{"compound": "ordered GaP₀.₇₅As₀.₂₅", "space_group": "No. 115", "method": "DFT-PBEsol", "remark": "without LO-TO splitting", "highest optical phonon frequency at Γ [cm⁻¹]": 372}
{"compound": "rutile GeO2", "space_group": "P42/mnm", "system": "at 12 GPa", "method": "r²SCAN+D3(BJ)", "atomic volume [Å^3/atom]": 9.0, "expt.": "GeO2 (P42/mnm) at ambient pressure: volume 9.23 Å³/atom (diffraction)"}